Simulation summary

When Zn$_2$Mn$_5$Hf$_3$ (Amm2, no. 38) is calculated with PET-OMat-S (machine-learned potential), the bulk modulus B is 113 GPa.

Experimentally, SF6 (C2/m) at ambient pressure has a volume of 12.64 Å³/atom (diffraction). We ran HSE06+D3 on bcc SF$_6$ (under 8 GPa) (remark: doubtful: the pseudopotential, basis or grid may have caused an error) and found that its volume per atom is 10.8 Å^3/atom.